- MoCuAl2 [P4/mmm], +1.2% biaxial strain in the (100) plane: DFT-PBEsol V/N 13.9 Å³/atom
- CrGa intermetallic [P4/nmm]: DFT-r2SCAN V/N 12.9 Å³/atom; vs lab value: CrGa (R-3m): volume 13.78 Å³/atom (diffraction)
- Zn2SeS [Pmc21]: DFT-PBEsol V/N 20.8 Å³/atom
- Ni2SbAsO8 [Imm2]: DFT-HSE06 V/N 9.9 Å³/atom
- CoPtNi2Cu4 intermetallic [I4mm]: DFT-r2SCAN V/N 11.8 Å³/atom
- FeCo5Al4 intermetallic [P4/mmm], 20 GPa: EAM (force field) V/N 11.4 Å³/atom
- In4Al2P3As3 [P3m1]: DFT-HSE06 V/N 25.2 Å³/atom
- Rn [Fm-3m], started as R-3m: BEEF-vdW V/N 80.3 Å³/atom
- calcite-type InBO3 [R-3c]: DFT-PBEsol V/N 10.4 Å³/atom; vs lab value: volume 10.36 Å³/atom (296 K, diffraction)
- Zr2TiAg3 intermetallic [P4/mmm]: SevenNet-l3i5 (machine-learned potential) V/N 19.1 Å³/atom
- Li3SbO4 [I4/mmm]: SevenNet-0 (machine-learned potential) V/N 9.6 Å³/atom; vs lab value: Li3SbO4 (P2/c): volume 9.49 Å³/atom (293 K, diffraction)
- SrCuSeF [P4/nmm]: PET-MAD-S 1.6 (machine-learned potential) V/N 18.2 Å³/atom; vs lab value: volume 18.25 Å³/atom (diffraction)
- B2 NiMn [Pm-3m], -0.5% biaxial strain parallel to (001): DFT-PBEsol V/N 11.8 Å³/atom; vs lab value: unstrained NiMn (Pm-3m): volume 13.23 Å³/atom (diffraction)
- CdHgSeTe [Pmm2], +2% biaxial strain in the (010) plane: DFT-r2SCAN V/N 33.0 Å³/atom
- Pb2RuTaO6 (lead ruthenium tantalum oxide) [P4/mmm], 15 GPa: DFT-PBEsol V/N 11.9 Å³/atom
- IrSn2 [Fm-3m]: DFT-PBEsol V/N 21.2 Å³/atom; vs lab value: volume 21.22 Å³/atom (diffraction)
- TaSb2PO10 [Fmmm], 8 GPa: DFT-PBEsol V/N 10.8 Å³/atom
- Ti5Ni4Pt [P4/mmm]: DFT-PBEsol V/N 13.5 Å³/atom
- C10H14O4Pt [P-1]: r2SCAN+D3(BJ) V/N 9.1 Å³/atom; vs lab value: volume 9.54 Å³/atom (200 K, diffraction)
- Ni7AgIn4 intermetallic [Imm2], 7.5 GPa: MACE-MPA-0 (machine-learned potential) V/N 14.1 Å³/atom
- ZrNi2Cd3 intermetallic [P6/mmm]: vdW-DF2 V/N 20.0 Å³/atom
- PuIn2 intermetallic [Fd-3m]: DFT-PBEsol V/N 24.5 Å³/atom
- AgAuNiSb (silver gold nickel antimonide) [P3m1]: PET-OMat-S (machine-learned potential) V/N 18.6 Å³/atom
- VNiCoGa intermetallic [F-43m]: N12 V/N 11.6 Å³/atom